Calculated properties

At the r²SCAN level, BaBiBS4 (C2/m) shows a V/N of 25.6 A^3/atom. Measurements on it find a volume of 24.76 Å³/atom (293 K, diffraction).

According to the study of doping limits (r2SCAN+rVV10, against HSE06's band edges), MgZn2Se2S (Cmc21) has an n-type pinning energy below the CBM of 0.12 eV and a p-type Fermi-level pinning energy above the valence-band maximum of -0.19 eV.

At the PBEsol level, Hf2SnC MAX phase shows a calculated density of 11.95 g/cc, a signed distance to the hull of all other phases (positive above) of -36 meV per atom and a N(EF) of 0.39 per eV per atom. When it is measured, the density is 11.8 g/cm³ (theoretical density from lattice parameters).

At the r²SCAN level, Y2OS2 (P21/c) shows a V/N of 19.3 A^3/atom. In the lab, it shows a volume of 19.20 Å³/atom (293 K, diffraction).